Calculated properties

Q: What does r²SCAN, of the electrons alone, at long wavelengths give for monoclinic LiAs4O6Br (space group C2/m, no. 12)?
A: The birefringence is 0.351 and the refractive index is 1.947.

Task: estimate the r²SCAN, of the electrons alone result for orthorhombic SiOTe (space group Cmc21, no. 36).
Answer: birefringence 0.786 and refractive index 2.223

Task: estimate the HSE06, of the electrons alone, at long wavelengths result for orthorhombic TaO2F (space group Pmma, no. 51).
Answer: birefringence 0.332 and refractive index 1.885

Q: What does HSE06, of the electrons alone, at long wavelengths give for cubic TlK2Sb (space group Fm-3m, no. 225)?
A: The birefringence is 0.000 and the refractive index is 4.480.

Task: estimate the r²SCAN, of the electrons alone result for monoclinic Sn2PbBr6 (space group C2/m, no. 12).
Answer: birefringence 0.251 and refractive index 2.328

Task: estimate the r²SCAN, of the electrons alone, at long wavelengths result for NaGaTeS (space group Cc).
Answer: birefringence 0.305 and refractive index 2.361

Task: estimate the r²SCAN, of the electrons alone, at long wavelengths result for K2HgTe2 (space group Ibam).
Answer: birefringence 0.361 and refractive index 2.292

Task: estimate the r²SCAN, of the electrons alone, at long wavelengths result for Hg2Sn3S8 (space group C2/m).
Answer: birefringence 0.436 and refractive index 2.779

Task: estimate the r²SCAN, of the electrons alone, at long wavelengths result for rhombohedral Pt2KS3 (space group R-3m, no. 166).
Answer: birefringence 1.133 and refractive index 2.773

Q: What does r²SCAN, of the electrons alone, at long wavelengths give for monoclinic Bi4O7 (space group P21, no. 4)?
A: The birefringence is 0.198 and the refractive index is 2.588.

Q: What does r²SCAN, of the electrons alone give for tetragonal LaKO2 (space group P4/nmm, no. 129)?
A: The birefringence is 0.017 and the refractive index is 1.717.

Q: What does r²SCAN, of the electrons alone, at long wavelengths give for RbLiCl2 (space group P4/nmm)?
A: The birefringence is 0.015 and the refractive index is 1.574.

Task: estimate the r²SCAN, of the electrons alone, at long wavelengths result for triclinic PdTeIBr (space group P-1, no. 2).
Answer: birefringence 1.222 and refractive index 3.626

Q: What does r²SCAN, of the electrons alone, at long wavelengths give for KBe2(BO3)F2 (space group R-3c)?
A: The birefringence is 0.080 and the refractive index is 1.480.
Experiment gives KBe2(BO3)F2 (R32) a size of the birefringence of 0.088 (at 400 nm, optically negative) and a refractive index of 1.401 (single crystal, at 589.3 nm, along c).

Task: estimate the r²SCAN, of the electrons alone, at long wavelengths result for NiAs-type MgTe.
Answer: birefringence 0.014 and refractive index 2.754

Q: What does r²SCAN, of the electrons alone, at long wavelengths give for monoclinic TiK2S3 (space group C2/c, no. 15)?
A: The birefringence is 0.662 and the refractive index is 2.199.

Task: estimate the r²SCAN, of the electrons alone, at long wavelengths result for orthorhombic KHgC2N2I (space group Cmcm, no. 63).
Answer: birefringence 0.152 and refractive index 1.839

Task: estimate the r²SCAN, of the electrons alone, at long wavelengths result for monoclinic TaTlOI4 (space group C2, no. 5).
Answer: birefringence 0.407 and refractive index 2.625

Task: estimate the r²SCAN, of the electrons alone, at long wavelengths result for GeI2 (space group Pnma).
Answer: birefringence 0.362 and refractive index 2.741

Q: What does r²SCAN, of the electrons alone, at long wavelengths give for HgCdS2 (space group C2/c)?
A: The birefringence is 0.260 and the refractive index is 2.625.

Task: estimate the r²SCAN, of the electrons alone result for orthorhombic BiCaLi (space group Pnma, no. 62).
Answer: birefringence 0.063 and refractive index 3.244

Q: What does HSE06, of the electrons alone, at long wavelengths give for MgCN2 (space group P63/mmc)?
A: The birefringence is 0.505 and the refractive index is 1.785.

Q: What does r²SCAN, of the electrons alone, at long wavelengths give for orthorhombic Zr2O7C4 (space group Cmmm, no. 65)?
A: The birefringence is 0.238 and the refractive index is 1.841.

Task: estimate the HSE06, of the electrons alone, at long wavelengths result for orthorhombic CaB2O4 (space group Pbcn, no. 60).
Answer: birefringence 0.128 and refractive index 1.616

Q: What does r²SCAN, of the electrons alone, at long wavelengths give for cubic Zn3Sr3Sb4 (space group I-43d, no. 220)?
A: The birefringence is 0.000 and the refractive index is 4.281.

Task: estimate the r²SCAN, of the electrons alone, at long wavelengths result for NaGaTe2 (space group I4/mcm).
Answer: birefringence 0.482 and refractive index 2.891

Q: What does r²SCAN, of the electrons alone, at long wavelengths give for hexagonal Pt2LiS3 (space group P63mc, no. 186)?
A: The birefringence is 1.142 and the refractive index is 3.240.

Q: What does r²SCAN, of the electrons alone give for orthorhombic BiSbS2I2 (space group Pmc21, no. 26)?
A: The birefringence is 0.800 and the refractive index is 2.978.

Q: What does r²SCAN, of the electrons alone give for Cs2LiBiCl6 (space group Fm-3m)?
A: The birefringence is 0.000 and the refractive index is 1.790.

Task: estimate the r²SCAN, of the electrons alone, at long wavelengths result for orthorhombic CsIO2F2 (space group Cmcm, no. 63).
Answer: birefringence 0.149 and refractive index 1.535

Q: What does r²SCAN, of the electrons alone, at long wavelengths give for Tl2SnCl6 (space group Fm-3m)?
A: The birefringence is 0.000 and the refractive index is 1.936.
When Tl2SnCl6 (Fm-3m) is measured, the refractive index is 1.886 (powder, at 589 nm, grain immersion in white light).

Q: What does r²SCAN, of the electrons alone, at long wavelengths give for K2AgAs3Se6 (space group P21/c)?
A: The birefringence is 0.342 and the refractive index is 2.573.